With PET-OMAD-S (machine-learned potential), we obtain for Zr2NiZnAl2 in C2/m (-2% biaxial strain in the (001) plane) a V/N of 16.1 Å^3/atom. Calculations on chalcopyrite AlCuSe2 with PET-OMAD-S (machine-learned potential) yield a V/N of 21.3 Å^3/atom. Measurements on it find a volume of 21.54 Å³/atom (diffraction). Calculations on SnN in Fm-3m with WC yield a V/N of 14.1 Å^3/atom. Calculations on NbFe3Li2O8 in R-3m with DFT-PBE (remark: not the ground state) yield a V/N of 11.1 Å^3/atom. Calculations on WTaN2 in P3m1 (-1% uniaxial strain along [0001]) with DFT-r2SCAN yield a V/N of 12.5 Å^3/atom. Calculations on CuO in P4/nmm with rev-vdW-DF2 yield a V/N of 11.8 Å^3/atom. As measured, CuO (C2/c) has a volume of 10.13 Å³/atom (diffraction). Calculations on ilmenite-type MnSnO3 with DFT-PBEsol yield a V/N of 11.9 Å^3/atom. Measurements on it find a volume of 12.02 Å³/atom (diffraction). With PET-MAD-S 1.6+D3(BJ) (machine-learned potential), we obtain for WMo3S4Se4 in P3m1 (-1.5% uniaxial strain along [11-20]) a V/N of 19.0 Å^3/atom. With MACE-MPA-0 (machine-learned potential), we obtain for GeTiCSn in Pmm2 (remark: doubtful: it relaxed to a cell whose proportions differ from the given one's by over 8%) a V/N of 19.6 Å^3/atom. Calculations on GeSi5 in Pmma with SevenNet-0 (machine-learned potential) yield a V/N of 20.9 Å^3/atom. With DFT-PBEsol, we obtain for cristobalite-type GeO2 in P41212 a V/N of 14.9 Å^3/atom. Experiment gives GeO2 (P42/mnm) a volume of 9.22 Å³/atom (diffraction). Calculations on HfZrCl8 in P2 (+1% biaxial strain in the (100) plane) with MACE-MPA-0+D3(BJ) (machine-learned potential) yield a V/N of 28.5 Å^3/atom. Calculations on Sr2HfTiO6 in P4/mcc with DFT-PBE yield a V/N of 13.2 Å^3/atom. Calculations on Bi2Pt2YGd in R3m with DFT-PBEsol yield a V/N of 24.7 Å^3/atom. Calculations on InCuO3 in R3m with DFT-PBE yield a V/N of 11.9 Å^3/atom. Calculations on Cr6AlSiC4 in P-6m2 with DFT-PBE (remark: doubtful) yield a V/N of 10.2 Å^3/atom. Calculations on NbReGe2Si2 in Cm (-1% biaxial strain in the (001) plane) with DFT-PBEsol yield a V/N of 14.2 Å^3/atom. Calculations on Ti3SrBa2O9 in Amm2 with DFT-PBEsol yield a V/N of 12.4 Å^3/atom. With PET-OMat-S (machine-learned potential), we obtain for CoIrMn2 in C2/m (remark: not the ground state) a V/N of 11.7 Å^3/atom. Calculations on BiMn in P63/mmc (at 3 GPa) with revTPSS yield a V/N of 21.3 Å^3/atom. Experiment gives BiMn (P63/mmc) at ambient pressure a volume of 24.50 Å³/atom (diffraction). Calculations on CuRuTaTi in F-43m (at 2 GPa) with DFT-r2SCAN yield a V/N of 14.8 Å^3/atom. Calculations on Pb3SiGe4 in P3m1 with MACE-MPA-0 (machine-learned potential) yield a V/N of 29.5 Å^3/atom. With DFT-r2SCAN, we obtain for cubic TiSnO3 a V/N of 12.0 Å^3/atom. With PET-MAD-S 1.6 (machine-learned potential), we obtain for ScHf5 in P-62m (at 4 GPa) a V/N of 21.7 Å^3/atom. Calculations on HgNi4Fe3 in Pmmm (+1.6% biaxial strain in the (001) plane) with DFT-PBE yield a V/N of 12.6 Å^3/atom. Calculations on Sn5SSe4 in R-3m (-0.5% biaxial strain in the (0001) plane) with PET-OMAD-S (machine-learned potential) yield a V/N of 25.7 Å^3/atom. With DFT-PBEsol, we obtain for Mn5HfO6 in P-6 (remark: not the ground state) a V/N of 10.9 Å^3/atom. Calculations on SnGe4Te5 in Cm (-1.2% biaxial strain in the (001) plane) with DFT-PBE yield a V/N of 28.7 Å^3/atom. With DFT-PBE, we obtain for SnCdF6 in R-3 a V/N of 16.7 Å^3/atom. When it is measured, the volume is 15.06 Å³/atom (diffraction). Calculations on stannite Cu2CdSnSe4 in I-42m (+0.5% biaxial strain in the (001) plane) with DFT-PBEsol yield a V/N of 24.0 Å^3/atom. Experimentally, unstrained Cu2CdSnSe4 (I-42m) has a volume of 24.26 Å³/atom (diffraction). Calculations on Zn6S5Se in P-4m2 (+1.5% uniaxial strain along [110]) with Stillinger-Weber (force field) yield a V/N of 20.4 Å^3/atom. Calculations on hcp Al in P63/mmc with optB88-vdW yield a V/N of 16.9 Å^3/atom. When Al (Fm-3m) is measured, the volume is 16.60 Å³/atom (diffraction).